Simulation summary

## InGaAsSb (Pmm2, No. 25), 6 GPa
GGA-PBEsol results
calculated energy gap: 0.00 eV

## hafnia (P42/nmc, No. 137)
MS2 results
calculated energy gap: 4.89 eV
experiment: HfO2 (amorphous): band gap 5.7 eV (electron energy loss spectroscopy)

## PbSiGe2 (P3m1, No. 156)
r2SCAN+rVV10 results
calculated energy gap: 0.00 eV

## magnesium orthogermanate (Fd-3m, No. 227), +2% biaxial strain parallel to (110)
HSE06@PBE results
calculated energy gap: 4.77 eV
experiment: Mg2GeO4 (spinel, Fd-3m): optical gap 5.1 eV (film, spectroscopic ellipsometry)

## YAl2N3 (Immm, No. 71)
GGA-PBE results
calculated energy gap: 1.35 eV

## Ga2SeS (P-6m2, No. 187)
HSE06@PBE results
calculated energy gap: 1.87 eV

## trigonal Se (P3221)
DFT-LDA results
remark: doubtful: it relaxed to a cell whose proportions differ from the given one's by over 8%
calculated energy gap: 0.21 eV
experiment: band gap 1.8 eV (hexagonal selenium, quoted experimental value)

## cubic SrTiO3 (Pm-3m), +1.5% biaxial strain in the (001) plane, other dimensions held
GW (G₀W₀@PBE) results
calculated energy gap: 3.06 eV
experiment: unstrained SrTiO3 (cubic perovskite, Pm-3m): band gap 3.25 eV